Simulation summary

Sc4Tc6Si8P in P1, no spin / r2SCAN / average volume per atom 14.9 Å3/atom
barium zinc sulfide BaZnS2 in No. 62 / r2SCAN+rVV10 / density ρ 4.53 g cm⁻³ / signed distance to the hull of all other phases (positive above) 27 meV/atom / cohesion energy 4.20 eV atom⁻¹
yttrium nitride Y6N5 in No. 12 / r2SCAN / shear modulus 102 GPa / E 247 GPa
GaAl2N3 in Cm / G0W0 with spin-orbit coupling / calculated E_g 5.23 eV; vs experiment: GaAl2N3 (alloy, P63mc): band gap 4.87 eV (film, optical transmittance and reflectance)
manganese iron silicide MnFeSi2 in No. 4, v_{Mn}^{×} defect, Mn-rich / r2SCAN / ΔE_f 1.14 eV
HoPtGa in Pnma / r2SCAN / ΔH_f -1.22 eV atom⁻¹
yttrium copper iron oxide Y24Cu7FeO48 in No. 2 / r2SCAN+U / average volume per atom 12.9 Å3/atom
hafnium tin oxide HfSn15O32 in No. 69, (2 1 1)-oriented surface / r2SCAN / surface formation energy 1.72 J m⁻²